{"compound": "MoSeS", "space_group": "P-6m2, #187", "method": "DFT-LDA", "direction-averaged hole mass m_h (harmonic mean) [mₑ]": 0.830}
{"compound": "SnGeSe2", "system": "sheet, +2% biaxial strain in its plane", "method": "DFT (PBEsol)", "direction-averaged hole mass m_h (harmonic mean) [mₑ]": 0.197, "E_strain [meV per atom]": 6.309, "mean normal membrane stress (tension positive) [N/m]": 1.166}
{"compound": "ScAl3O6", "space_group": "Pm, #6", "method": "DFT (PBE)", "remark": "doubtful", "direction-averaged hole mass m_h (harmonic mean) [mₑ]": 2.538}
{"compound": "Pb2ZrTiO6", "space_group": "P4mm, #99", "system": "+2.4% biaxial strain in (001), no Poisson relaxation", "method": "DFT (PBEsol)", "direction-averaged hole mass m_h (harmonic mean) [mₑ]": 0.574, "E_strain [meV per atom]": 13.87, "mean in-plane stress (negative in compression) [GPa]": 6.918}
{"compound": "2H-WSe2", "space_group": "P63/mmc, #194", "system": "under biaxial strain of -0.5% in the (0001) plane", "method": "DFT-LDA", "direction-averaged hole mass m_h (harmonic mean) [mₑ]": 0.882, "E_strain [meV per atom]": 0.753, "mean in-plane stress (negative in compression) [GPa]": -1.249, "observed": "WSe2 (1H monolayer, P63/mmc): hole mass 0.4 m_e (monolayer, doped, scanning SET compressibility)"}
{"compound": "NiAs-type MgTe", "space_group": "P63/mmc, #194", "system": "+2% biaxial strain in (10-10), no Poisson relaxation", "method": "DFT (PBEsol)", "remark": "doubtful", "direction-averaged hole mass m_h (harmonic mean) [mₑ]": 0.301}
{"compound": "CsCuZrN2", "space_group": "P-4m2, #115", "method": "DFT (PBEsol)", "direction-averaged hole mass m_h (harmonic mean) [mₑ]": 1.408}
{"compound": "ordered AlSe0.5S0.5", "space_group": "P-6m2, #187", "system": "under biaxial strain of +1.5% in the (0001) plane", "method": "DFT-LDA", "direction-averaged hole mass m_h (harmonic mean) [mₑ]": 0.462}
{"compound": "TiSiO4", "space_group": "C2/m, #12", "system": "uniaxial strain ∥ [010]: -1.5%", "method": "r2SCAN meta-GGA", "direction-averaged hole mass m_h (harmonic mean) [mₑ]": 2.004, "E_strain [meV per atom]": 2.309, "uniaxial tensile stress (negative in compression) [GPa]": -4.591}
{"compound": "YAl4BN6", "space_group": "P3m1, #156", "system": "at 6 gigapascals", "method": "DFT (PBE)", "direction-averaged hole mass m_h (harmonic mean) [mₑ]": 1.038}
{"compound": "hexagonal CsMgCl3", "system": "uniaxial strain ∥ [0001]: +1.5%", "method": "WC", "direction-averaged hole mass m_h (harmonic mean) [mₑ]": 2.361}
{"compound": "θ-Al2O3", "space_group": "C2/m", "method": "DFT (PBE)", "direction-averaged hole mass m_h (harmonic mean) [mₑ]": 4.132}
{"compound": "defect chalcopyrite CdIn2Te4", "space_group": "I-4", "system": "+1.6% uniaxial strain along [001]", "method": "DFT-LDA", "direction-averaged hole mass m_h (harmonic mean) [mₑ]": 0.147}
{"compound": "Ag3VO4", "space_group": "C2/c", "system": "-2.25% biaxial strain in the (001) plane", "method": "r2SCAN meta-GGA", "direction-averaged hole mass m_h (harmonic mean) [mₑ]": 1.228, "E_strain [meV per atom]": 2.732, "mean in-plane stress (negative in compression) [GPa]": -1.367}
{"compound": "BaGeO3", "space_group": "R32, #155", "method": "PBE+D3", "remark": "doubtful", "direction-averaged hole mass m_h (harmonic mean) [mₑ]": 2.134}
{"compound": "zinc-blende GaN", "space_group": "F-43m", "method": "DFT-LDA", "direction-averaged hole mass m_h (harmonic mean) [mₑ]": 0.352, "observed": "GaN (wurtzite, P63mc): hole mass 0.8 m_e (approximate)"}
{"compound": "ordered Al0.75In0.25N", "space_group": "Cm, #8", "method": "r2SCAN meta-GGA", "remark": "doubtful", "direction-averaged hole mass m_h (harmonic mean) [mₑ]": 0.914}
{"compound": "Hf4Ti2SiGeO16", "space_group": "P-4m2, #115", "method": "DFT (PBE)", "direction-averaged hole mass m_h (harmonic mean) [mₑ]": 4.048}
{"compound": "ordered Sn0.5Ge0.5S", "space_group": "Pmc21, #26", "system": "at the lattice parameters of SnGeSe2", "method": "MS2", "remark": "doubtful", "direction-averaged hole mass m_h (harmonic mean) [mₑ]": 0.771}
{"compound": "Pb2BiTaO6", "space_group": "Amm2, #38", "system": "under biaxial strain of -2.25% in the (001) plane", "method": "GLLB-SC", "remark": "doubtful", "direction-averaged hole mass m_h (harmonic mean) [mₑ]": 0.814}
{"compound": "Pb2HfZrO6", "space_group": "Fm-3m, #225", "method": "DFT (PBE)", "remark": "doubtful", "direction-averaged hole mass m_h (harmonic mean) [mₑ]": 1.811}
{"compound": "Al3Sb2As", "space_group": "P3m1, #156", "method": "DFT (PBEsol)", "direction-averaged hole mass m_h (harmonic mean) [mₑ]": 0.182, "G_VRH [GPa]": 31.22, "E_VRH [GPa]": 79.45, "C11 [GPa]": 104.5, "C12 [GPa]": 36.81}
{"compound": "HfSi5N8", "space_group": "Pm", "method": "GFN1-xTB (tight binding)", "direction-averaged hole mass m_h (harmonic mean) [mₑ]": 2.495, "G_VRH [GPa]": 54.58, "E_VRH [GPa]": 147.3, "ν_VRH": 0.349, "longitudinal wave velocity of the polycrystalline aggregate [km/s]": 7.450}
{"compound": "KH2PO3Te", "space_group": "Cm, #8", "method": "DFT (PBEsol)", "remark": "doubtful", "direction-averaged hole mass m_h (harmonic mean) [mₑ]": 1.632}
{"compound": "MgCd2ZnO4", "space_group": "P3m1", "method": "DFT (PBE)", "direction-averaged hole mass m_h (harmonic mean) [mₑ]": 0.351}
{"compound": "wurtzite AlN", "space_group": "P63mc, #186", "system": "shear strain of +3.6% between the [0001] and [11-20] directions", "method": "DFT (PBEsol)", "direction-averaged hole mass m_h (harmonic mean) [mₑ]": 0.645, "E_strain [meV per atom]": 4.607, "τ [GPa]": 3.904}
{"compound": "Sc2In2AlN5", "space_group": "R3m, #160", "system": "uniaxial strain ∥ [0001]: -2.25%", "method": "DFT (PBEsol)", "direction-averaged hole mass m_h (harmonic mean) [mₑ]": 0.626, "E_strain [meV per atom]": 6.843, "uniaxial tensile stress (negative in compression) [GPa]": -8.467}
{"compound": "WMoSSe3", "space_group": "P3m1, #156", "system": "shear strain of +4.5% between the [1-100] and [11-20] directions", "method": "r2SCAN+rVV10", "direction-averaged hole mass m_h (harmonic mean) [mₑ]": 0.844, "E_strain [meV per atom]": 9.943, "τ [GPa]": 3.525}
{"compound": "Sn3GeSi2N8", "space_group": "Pm, #6", "method": "PBEsol+D3", "remark": "doubtful", "direction-averaged hole mass m_h (harmonic mean) [mₑ]": 2.767}
{"compound": "BaNi2Sb2O8", "space_group": "R3, #146", "method": "TPSS", "remark": "doubtful", "direction-averaged hole mass m_h (harmonic mean) [mₑ]": 7.095}
{"compound": "Ba3Ti2SnO9", "space_group": "Cm, #8", "method": "mBJ", "remark": "doubtful", "direction-averaged hole mass m_h (harmonic mean) [mₑ]": 1.465}
{"compound": "PbAl2HfO6", "space_group": "Imm2, #44", "method": "DFT (PBE)", "direction-averaged hole mass m_h (harmonic mean) [mₑ]": 1.299}